According to OFR2, NiCuAg3 (Cm) (at 16 GPa) has a computed energy gap of 0.00 eV.

According to PET-OMat-S (machine-learned potential), Zn3Ag (Cmmm, no. 65) has an atomic volume of 15.7 Å³ per atom.

As measured, LaN (Fm-3m) has a volume of 18.50 Å³/atom (diffraction). At the revPBE0 level, LaN (P63/mmc, no. 194) shows an atomic volume of 21.5 Å³ per atom.

According to HSE06, Al3Au4Sn (Im-3m, no. 229) (remark: doubtful: it includes the strain energy of another functional's geometry) has a ΔHf of -0.05 eV per atom.

According to r²SCAN, TaAs (I41md, no. 109) (+4.5% shear strain between [001] and [110]) has a lowest zone-center optical phonon frequency (negative if imaginary) of 124.6 cm^-1.

According to r²SCAN, RuCuAl (Fmmm, no. 69) has a mean density of states in a window of roughly ±0.2 eV centred on EF of 0.494 states/eV per atom, an unscreened plasma energy averaged over polarisation directions of 3.388 eV and a ρ × λ (directional average) of 16.76 10⁻¹⁶ Ω m².

At the PET-OMat-S (machine-learned potential) level, Cu4SnSiS6 (Cm) (-1.2% biaxial strain in the (001) plane) shows an atomic volume of 18.8 Å³ per atom.

According to HSE06, BaCu2O2 (I41/amd, no. 141) (+4.5% shear strain between [100] and [001]) (remark: without LO-TO splitting) has a highest phonon wavenumber at q = 0 (without LO–TO splitting) of 609 cm^-1.

According to GGA-PBEsol, Cd3Be3S2Se4 (P3m1, no. 156) has an atomic volume of 21.1 Å³ per atom.

According to HSE06, Si4C3Ge (I-42m, no. 121) (at 2.5 GPa) has an atomic volume of 12.3 Å³ per atom.

According to AM05, Nb2MoIr (Fm-3m, no. 225) has a computed energy gap of 0.00 eV.

According to MACE-MPA-0+D3(BJ) (machine-learned potential), InGa3P3As (Amm2, no. 38) (-0.5% uniaxial strain along [001]) has a total energy per atom referenced to zero strain of 0.127 meV per atom and a uniaxial tensile stress (negative in compression) of -0.365 GPa.

According to GGA-PBEsol, Ti4SnC2Se (P-6m2, no. 187) has a mean density of states in a window of roughly ±0.2 eV centred on EF of 0.434 states/eV per atom, a polycrystalline shear modulus in the Voigt-Reuss-Hill approximation of 110.3 GPa, a VRH Young's modulus of 268.2 GPa, a second-order elastic constant C11 of 293.9 GPa, a second-order elastic constant C12 of 90.53 GPa and a second-order elastic constant C13 of 86.57 GPa.

According to LDA, BaPdNiSi (R3m, no. 160) has a mean density of states in a window of roughly ±0.2 eV centred on EF of 0.642 states/eV per atom and a Fermi velocity averaged over the Fermi surface of 5.132 10⁵ m/s.

At the PET-OMat-S (machine-learned potential) level, Ba2SrPbSe4 (P2/m, no. 10) (+1.5% biaxial strain in the (001) plane) shows an atomic volume of 34.5 Å³ per atom.

According to GGA-PBEsol, MoAl (Cmmm) (on the lattice of NbAl) has a mean density of states in a window of roughly ±0.2 eV centred on EF of 0.823 states/eV per atom and a Fermi velocity averaged over the Fermi surface of 5.631 10⁵ m/s.